compound	space group	experiment	method	cell volume per atom [Å3/atom]
orthorhombic YCoGa2	Cmmm	-	r2SCAN	17.9
tetragonal TiPt7	I4/mmm	-	r2SCAN	15.2
monoclinic PaVO4F	C2/m	-	r2SCAN	15.2
cubic Cs2TlInF6	Fm-3m	-	r2SCAN	21.1
monoclinic RbCaNbS4	P21/m	-	r²SCAN+rVV10	28.0
Cs4ZrO4	P21/c	volume 26.10 Å³/atom (diffraction)	r²SCAN+rVV10	25.6
tetragonal NiRuAl2	P4/mmm	-	r2SCAN	12.6
orthorhombic PtAu2Ga6	Immm	-	r2SCAN	18.4